First-principles data

| formula | symmetry | system | measured | method | remark | result |
|---|---|---|---|---|---|---|
| RuPd2NiGe2 | P42/nmc | (100) face, 7.3 Å thick film | - | DFT-PBEsol | - | near-Fermi-level density of states (DOS, window half-width ≈ 0.2 eV) 0.635 states/eV per atom |
| dihafnium nitride | Pnnm | (001) face, 8.0 Å thick film | - | HISS+SOC | - | near-Fermi-level density of states (DOS, window half-width ≈ 0.2 eV) 0.508 states/eV per atom |
| Y3AlSe2 | - | (001) thin film, ~13 Å thick, indexed on the ordered crystal's axes | - | DFT-HSE06 | doubtful | E_vac − EF 2.63 eV |
| ordered Ga0.2Al0.8P0.4As0.6 | Imm2 | (100) face, 5.9 Å thick film | - | DFT-HSE06 | - | mean nearest-neighbour distance 2.384 Å; slab thickness between the outermost nuclei 4.447 Å; minimum interatomic distance 2.333 Å |
| CuHgO2 | C2/m | (010) face, 4.5 Å thick film | - | DFT-HSE06 | - | E_vac − E_CBM 4.62 eV |
| Mg2FeRh4Ge | P4/mmm | neutral point defect Ge_Fe, 32-atom simulation cell, with respect to the elemental phases | - | DFT-PBEsol | - | formation enthalpy -1.63 eV |
| Co3Ni3Si4 | Pmm2 | neutral point defect Va_Si (site 2 of 4), supercell size: 30 atoms | - | DFT-r2SCAN | - | average outward movement of the atoms coordinating the defect site -0.235 Å; maximum displacement of a host atom from its unrelaxed position 0.264 Å |
| AsSeCl | C2/m | 2D form, 1-layer slab | - | PET-OMat-S+D3(BJ) (machine-learned potential) | - | cleavage energy Ecl 0.27 J/m² |
| ZnSn2 | I4/mcm | point defect Mg_Zn, 1 of 8 replaced | - | optPBE-vdW | doubtful: it relaxed to a cell whose proportions differ from the given one's by over 8% | substitution energy -0.28 eV |
| ordered Sr0.8Ca0.2O | I4/m | (110) face, 22.6 Å thick film | - | r2SCAN-L | - | E_vac − E_CBM 0.94 eV |
| MgTiAu4 | - | (010) film, about 9 Å thick ({001} on the underlying tetragonal axes) | - | DFT-PBEsol | - | E_vac − EF 5.06 eV |
| Zr4IrGa | P4/mcc | neutral point defect Va_Ga, 24-atom simulation cell, with respect to the elemental phases | - | PET-OMAD-S (machine-learned potential) | - | formation enthalpy 2.48 eV |
| PtSe2Br2 | C2/m | 2D form, 3-layer slab | - | DFT (LDA) | - | E_vac − E_CBM 5.36 eV |
| MgZn5Se4Te2 | P31m | - | - | DFT-PBEsol | - | calculated E_gap 1.26 eV |
| La3PSe2 | P-3m1 | neutral point defect N_i, 24-atom simulation cell, with respect to the elemental phases | - | revTPSS | doubtful: it includes the strain energy of another functional's geometry | formation enthalpy -0.72 eV |
| Ta2Mo3 | P4/mmm | - | - | MACE-MPA-0 (machine-learned potential) | without LO-TO splitting | highest optical phonon frequency at Γ 239 cm⁻¹ |
| TiSiC2 | Pmc21 | (110) face, 11.4 Å thick film | - | PET-MAD-S 1.6 (machine-learned potential) | - | E_surf 2.08 J/m² |
| W2CoPt | I4/mmm | neutral W-on-Pt antisite, 36-atom cell, from the pure elements | - | MACE-MPA-0 (machine-learned potential) | - | formation enthalpy 1.38 eV |
| La4RhPd | P4/mcc | (101) face, 4.7 Å thick film | - | WC | - | E_vac − EF 1.89 eV |
| PdHg | P213 | (001) face, 10.4 Å thick film | - | v2-sregTM | - | near-Fermi-level density of states (DOS, window half-width ≈ 0.2 eV) 0.321 states/eV per atom |
| CrB-type manganese monoboride | - | (001) face, 8.8 Å thick film | - | DFT (LDA) | doubtful: it includes the strain energy of another functional's geometry | E_surf 3.75 J/m² |
| Rb4GeO4 | P-1 | - | - | MS2 | doubtful: it includes the strain energy of another functional's geometry | enthalpy of formation -1.62 eV/atom |
| Ag2GeTe3 | Cmc21 | (110) surface, 13.2 Å film | bulk Ag2GeTe3 (phase not stated): band gap 0.25 eV (electrical) | HISS | - | calculated E_gap 1.47 eV |
| ordered PtS1.25Te0.75 | Pm | neutral point defect Va_S (site 5 of 5), supercell size: 24 atoms | - | DFT-HSE06 | - | near-Fermi-level density of states (DOS, window half-width ≈ 0.4 eV) 0.218 states/eV per atom |
| germanium selenide | R-3m | 2D form, 4-layer slab | GeSe (Pnma): electron affinity 4.27 eV (ionisation energy less the band gap) | rVV10 | - | E_vac − E_CBM 4.58 eV |
| RuWO5 | Pmma | (110) face, 4.0 Å thick film | - | HSE03+SOC | doubtful: it includes the strain energy of another functional's geometry | E_surf 1.34 J/m² |
| Zr4PtSi | P4/mcc | neutral point defect Pt_i, supercell size: 24 atoms | - | DFT (LDA) | - | near-Fermi-level density of states (DOS, window half-width ≈ 0.4 eV) 0.942 states/eV per atom |
| SrAl6 | P4/mmm | - | - | DFT-HSE06 | doubtful: it includes the strain energy of another functional's geometry | enthalpy of formation -0.09 eV/atom |
| rubidium monoxide | - | (10-10) thin film, ~14 Å thick | - | DFT (LDA) | - | E_vac − E_VBM 2.08 eV |
| MgZn2Al2 | I4/mmm | (100) face, 5.8 Å thick film | - | DFT-PBEsol | doubtful | near-Fermi-level density of states (DOS, window half-width ≈ 0.2 eV) 0.508 states/eV per atom |
| Mg2Sc2Pd | I4/mmm | (110) face, 4.6 Å thick film | - | optB88-vdW | - | E_vac − EF 2.79 eV |
| FrAu2As | P21/m | point defect Sn_As, 1 of 8 replaced | - | DFT-PBEsol | - | average distance from the dopant site to its 4 nearest neighbors 2.637 Å; change in average atomic volume 0.129 % |